Calculated properties

Within PET-MAD-S 1.6 (machine-learned potential), Y2LuRu2In (space group I4/mmm) is found to have a bulk modulus B_0 of 89 GPa.
Measurements on unstrained FeB (Pnma) find a saturation moment per atom of 0.549 μB (powder, magnetometry). iron monoboride (space group Cmcm) ([100], [001] shear strain component = +6.75%) was studied in DFT-PBEsol, where its net spin moment equals 0.56 μ_B/atom.
Mn2FePt9 (space group P-3m1) was studied in DFT (LDA), where its DOS within ~0.4 eV of E_F equals 0.914 states/eV per atom, its spin polarisation in the vicinity of the Fermi level equals 0.89 % and its largest atomic spin magnetic moment equals 3.548 μ_B.
Al5P2AsSb2 (space group R3m) was studied in GW (G0W0 from HSE06), where its theoretical energy band gap equals 1.09 eV.
Within AM05, YGaP2 (space group P-4m2) is found to have a formation enthalpy of -0.55 eV per atom.
AsNO (space group I212121) was studied in DFT-PBEsol, where its atomic volume equals 15.1 Å^3/atom.
In3BP3Sb (space group P3m1) was studied in PET-OMAD-S (machine-learned potential) (remark: without LO-TO splitting), where its highest-frequency Γ mode without LO–TO splitting equals 513 cm^-1.
B3AlP2Sb2 (space group P3m1) was studied in DFT-HSE06, where its theoretical energy band gap equals 0.00 eV.
HfPtSi (space group F-43m) was studied in DFT-r2SCAN (remark: doubtful: two programs disagree under PBEsol), where its mean κ_lat (T = 300 K) equals 23.05 W/mK and its mean phonon thermal conductivity κ_ph at 300 K, excluding phonon-isotope scattering equals 23.92 W/mK.
HfZrSi2O8 (space group I-4) (ε_biax = +2.4% in the (001) plane, all other strains zero) was studied in DFT-PBEsol, where its E(ε) − E(0) equals 21.12 meV/atom and its average in-plane stress (tensile positive) equals 13.76 GPa.
Within DFT (LDA), Hf5Pt3 (space group P-4m2) ([001] axis strained uniaxially by +1%) is found to have a DOS within ~0.2 eV of E_F of 0.693 states/eV per atom, an E(ε) − E(0) of 1.801 meV/atom and an applied uniaxial stress (σ > 0 for tension) of 3.130 GPa.
Within vdW-DF, Fe2PtPd (space group P4/mmm) (+2.4% (001) biaxial strain) is found to have a net spin moment of 1.70 μ_B/atom.
Within DFT (LDA), Ag2InAlTe2Se2 (space group P1) is found to have a CBM effective mass of 0.06 mₑ.
Within DFT-HSE06, Mg2STe (space group I-42d) (external pressure of 3 GPa) is found to have an atomic volume of 26.1 Å^3/atom.
Within DD-r2SCANH, selenium dioxide (space group Fdd2) is found to have a theoretical energy band gap of 4.30 eV.
CsPbO6I (space group P312) (at 5 GPa) was studied in DFT-HSE06, where its theoretical energy band gap equals 3.30 eV.
Within DFT-r2SCAN, HfFe4Au (space group F-43m) is found to have an atomic volume of 14.0 Å^3/atom.
BaGeS2 (space group Pm) was studied in DFT-PBEsol, where its lowest zone-center optical phonon frequency (negative if imaginary) equals 85.76 cm^-1.
Ba6SrCa2Zn3 (space group Cmm2) was studied in WC (remark: doubtful: it includes the strain energy of another functional's geometry), where its ΔE_mix vs. P4mm Ba2SrZn and P4mm Ba2CaZn equals 1.337 meV/atom.
In2GaAs2Sb (space group P3m1) ([0001] axis strained uniaxially by +0.8%) was studied in DFT-r2SCAN, where its DOS within ~0.2 eV of E_F equals 0.048 states/eV per atom, its E(ε) − E(0) equals 0.549 meV/atom and its applied uniaxial stress (σ > 0 for tension) equals 0.769 GPa.
Within HISS, Zn2Sn2As3Sb (space group C2) is found to have a CBM effective mass of 0.06 mₑ.
ZrIr2Ga (space group P4/mmm) was studied in DFT-HSE06, where its atomic volume equals 15.7 Å^3/atom.
When LaTaO4 (P21/c) is measured, the highest zone-centre phonon is 832 cm⁻¹ (polycrystal, 97.5% dense, infrared reflectivity fit). orthorhombic lanthanum tantalate was studied in PET-MAD-S 1.6 (machine-learned potential) (remark: without LO-TO splitting), where its highest-frequency Γ mode without LO–TO splitting equals 802 cm^-1.
Within r2SCAN+D3(BJ), vanadium pentasulfide (space group P21/m) is found to have a formation enthalpy of -0.72 eV per atom.
Within DFT-PBEsol, Sr2RuGa (space group R3m) (external pressure of 1.5 GPa) is found to have a lowest zone-center optical phonon frequency (negative if imaginary) of 78.31 cm^-1.
Within r2SCAN+SOC, Nb3Cu2 (space group I4/mmm) is found to have a DOS within ~0.2 eV of E_F of 0.596 states/eV per atom.
Within PET-OMat-S (machine-learned potential), La2Ge2Se (space group R-3m) ([0001], [11-20] shear strain component = +2.25%) is found to have an E(ε) − E(0) of 1.657 meV/atom and a shear stress of 0.895 GPa.
Within HISS+SOC, LaZrZn6 (space group P-6m2) is found to have a DOS within ~0.2 eV of E_F of 0.401 states/eV per atom.
Cd4Te3S (space group P-43m) was studied in DFT-PBEsol, where its mean κ_lat (T = 300 K) equals 3.676 W/mK and its mean phonon thermal conductivity κ_ph at 300 K, excluding phonon-isotope scattering equals 3.717 W/mK.
Within DFT-HSE06, Mg4Bi2O (space group I4/mmm) is found to have a formation enthalpy of -0.93 eV per atom.
Sr4CdHgAs4 (space group Cm) was studied in DFT (LDA), where its theoretical energy band gap equals 0.35 eV.
Within DFT-HSE06, Ti3TaN2 (space group Imm2) (remark: doubtful: the average over energy may be far from the value at the Fermi level itself, and can even change the other way) is found to have a DOS within ~0.2 eV of E_F of 0.385 states/eV per atom.